Computed values

Compound & Symmetry & Case & Method & Remark & Magnetic moment per atom [μB per atom] & experiment \\
\hline
LaCoPO & P4/nmm & - & PBEsol & - & 0.14 & net moment 0.0825 μB/atom (at 2 K, from Arrott plots of the magnetisation, on a powder) \\
(100) FePd2Cu surface & I4/mmm, #139 & film 5.8 angstroms in thickness & HISS & doubtful: the cells may be in different spin or electronic states, so their differences needn't come from the stated change & 1.01 & - \\
Mn2Au10AlIn & I4/mmm, #139 & - & r²SCAN & - & 0.68 & - \\
NiPt & P3m1 & - & HSE06 & - & 0.68 & Ni0.5Pt0.5 (alloy, Fm-3m): saturation moment per atom 0.22 μB (average moment per atom) \\
(11-20) RbCoBiCl6 surface & P312, #149 & film 6.7 angstroms in thickness & HSE06 & - & 0.33 & - \\
Co3Ge2 & R-3m, #166 & - & r²SCAN & - & 0.60 & - \\
RuCo3NiAg3 & P1 & - & r²SCAN & - & 1.04 & - \\
(110) CrIrGa2 surface & Fm-3m, #225 & film 4.3 angstroms in thickness & HSE06 & - & 1.09 & - \\
(100) Rh3Ni surface & I4/mmm, #139 & film 7.4 angstroms in thickness & r²SCAN & - & 0.71 & - \\
(11-20) Ru2Co surface & P-6m2, #187 & film 5.3 angstroms in thickness & BLYP & - & 0.65 & - \\
(010) ZrMnP surface & Pnma, #62 & film 3.6 angstroms in thickness & HSE12 & doubtful: the result may owe much to the strain of another method's geometry & 0.67 & - \\
BaVS3 & Cmc21 & (110) surface, 23.0 Å film & HISS & - & 0.20 & - \\
NaLiMn2Cl6 & R3, #146 & - & HSE06 & - & 1.00 & - \\
(110) RhCoZnSn surface & F-43m, #216 & film 8.6 angstroms in thickness & PBEsol & - & 0.08 & - \\
(010) Ta2Co3Cu3 surface & Cm, #8 & film 3.6 angstroms in thickness & HISS & - & 0.29 & - \\
CrCo3 & - & slab cut parallel to the (0001) plane, with a thickness of about 8 Å & PBEsol+SOC & doubtful & 0.32 & - \\